Computed values

| crystal | space group | case | theory | remark | result | expt. |
|---|---|---|---|---|---|---|
| C6H18Cl4P2Si | P21/c | at 2 GPa | TASK | doubtful | electron effective mass m* 2.15 mₑ | - |
| Ag2 Al4 Ni1 | R-3m | - | DFT-r2SCAN | - | atomic volume 16 Å^3/atom | - |
| half-Heusler TiPtGe | F-43m | uniaxially strained by -0.75% along [110] | rSCAN | - | hole conductivity effective mass (directional harmonic mean) 0.649 mₑ; E_strained − E_unstrained 0.629 meV per atom; axial stress under uniaxial loading (tensile positive) -1.366 GPa | - |
| Ta5Nb | P-3m1 | -1.5% uniaxial strain along [0001] | DFT-PBEsol | - | atomic volume 18 Å^3/atom | - |
| ordered Mg0.5Cd0.25Zn0.25O | P3m1 | +1.2% (0001) biaxial strain | DFT-PBEsol | - | hole conductivity effective mass (directional harmonic mean) 0.922 mₑ; E_strained − E_unstrained 1.610 meV per atom; mean in-plane normal stress in the tension-positive convention 1.752 GPa | - |
| C26H26Br2N2S3 | P-1 | - | DFT (LDA) | - | electron effective mass m* 1.79 mₑ | - |
| C2 Nb3 P2 Sc1 | P3m1 | - | HISS | - | density of states N(E) averaged over approximately EF ± 0.2 eV 0.180 states/eV per atom | - |
| F7 Pb1 Sb1 | P-1 | at 4 GPa | DFT-HSE06 | - | computed smallest valence-to-conduction band gap at the same k-point 5.367 eV; hole conductivity effective mass (directional harmonic mean) 2.642 mₑ | - |
| Cl1 F6 K1 | R-3m | +1.6% (11-20) biaxial strain | DFT-HSE06 | - | cell length a 5.477 Å; c 15.11 Å; ρ 2.424 g/cm^3; avg. NN distance rNN 1.933 Å; shortest center-to-vertex distance in the K coordination polyhedron 3.067 Å; longest K bond length in the first coordination shell 3.130 Å | - |
| C3 Nb2 Ta2 Ti2 | C2/m | under biaxial strain of +1.5% in the (001) plane, other dimensions fixed | DFT-r2SCAN | - | avg. NN distance rNN 2.151 Å; shortest center-to-vertex distance in the Ta coordination polyhedron 2.165 Å; longest Ta bond length in the first coordination shell 2.202 Å | - |
| C8H10 | Pbca | -4.5% (100) biaxial strain | non-SCC DFTB+LJ (tight binding) | - | computed smallest valence-to-conduction band gap at the same k-point 8.101 eV | - |
| Ge5 Se1 Sn1 Te5 | Cm | - | DFT-r2SCAN | - | cell length a 23.27 Å; length of lattice vector b 4.197 Å; c 7.269 Å; ρ 5.891 g/cm^3; avg. NN distance rNN 2.776 Å; β (conventional cell) 107.8 degrees | - |
| Ag1 Al5 Co4 | P4/mmm | - | MS-B86bl | doubtful | density of states N(E) averaged over approximately EF ± 0.2 eV 0.445 states/eV per atom | - |
| Co3 Ni5 | P4/mmm | constrained to the Co3Cu5 lattice | HSE12s | - | density of states N(E) averaged over approximately EF ± 0.2 eV 0.407 states/eV per atom; spin polarisation near the Fermi level -46.16 %; maximum site-projected spin moment 2.349 Bohr magnetons | - |
| Ag2 Au1 Sb1 Te4 | I-42m | - | MACE-MPA-0 (machine-learned potential) | without LO-TO splitting | highest Γ-point phonon frequency 136 1/cm | - |
| Cs1 Sb1 Te2 | R3m | - | DFT-r2SCAN | - | atomic volume 40 Å^3/atom | - |
| Bi2 O4 Sr3 Te2 | R-3m | - | rVV10 | - | cell length a 3.879 Å; c 56.80 Å; ρ 6.732 g/cm^3; avg. NN distance rNN 2.721 Å | - |
| Mn1 Na2 Sn1 Te4 | P-4 | - | TASK | - | electron effective mass m* 1.25 mₑ | - |
| ordered PuAs0.75P0.25 | Pm-3m | +1% (001) biaxial strain | DFT-PBEsol | - | computed bandgap 0.0 eV | - |
| ordered Mo0.5W0.5S1.25Te0.75 | P3m1 | - | r2SCAN+D3(BJ) | doubtful: the gap is so narrow that the bands may be crossed or inverted | computed bandgap 0.0 eV | - |
| Au4InSn2Sb | Pmm2 | - | DFT-r2SCAN | - | atomic volume 22 Å^3/atom | - |
| Pt3O8 | R-3 | +1% biaxial strain in the (0001) plane | DFT (LDA) | - | density of states N(E) averaged over approximately EF ± 0.4 eV 0.623 states/eV per atom; E_strained − E_unstrained 2.270 meV per atom; mean in-plane normal stress in the tension-positive convention 3.116 GPa | - |
| Cs2 F6 Li1 Rh1 | Fm-3m | - | DFT-HSE06 | - | strong-absorption onset (α = 10 μm⁻¹) 7.146 eV; optical reflectance for 589 nm light 5.215 %; real refractive index (589 nm) 1.592; k (589 nm) 0.000; real refractive index (193 nm) 1.830; k (193 nm) 0.000 | - |
| As1 In2 Sn1 | P63/mmc | - | DFT-PBEsol | - | bulk elastic modulus 54 GPa | - |
| Au1 P1 Pd5 | P4/mmm | - | PET-MAD-S 1.6 (machine-learned potential) | without LO-TO splitting | highest Γ-point phonon frequency 306 1/cm | - |
| Cd1 Ni8 | I4/mmm | - | MACE-MPA-0 (machine-learned potential) | - | G_VRH 73.60 GPa; polycrystalline Young's modulus (Hill) 193.2 GPa; C11 279.3 GPa; C12 94.13 GPa; C13 141.9 GPa; C33 230.5 GPa | - |
| AgBiTe2 | I-42d | - | PBEsol+D3 | - | atomic volume 36 Å^3/atom | AgBiTe2 (P-3m1): volume 29.89 Å³/atom (diffraction) |
| C6 Fe1 N6 Si2 | P-3m1 | - | PBEsol+DMFT | - | computed bandgap 2.8 eV | - |
| Li2RaGeSe4 | I-42m | -0.8% uniaxial strain along [100] | PET-MAD-S 1.6 (machine-learned potential) | - | atomic volume 27 Å^3/atom | - |
| Co2 Pd1 Pt1 | Pmmm | - | DFT-PBEsol | - | orbital magnetic moment of the most magnetic element 0.078 Bohr magnetons | - |
| Ag2 Mg1 O4 Si1 | I-4 | - | SCAN | - | computed smallest valence-to-conduction band gap at the same k-point 1.449 eV | - |
| ordered Sb2S1.5SeTe0.5 | P3m1 | uniaxially strained by +1.5% along [1-100] | HSE06+D3 | - | atomic volume 27 Å^3/atom | - |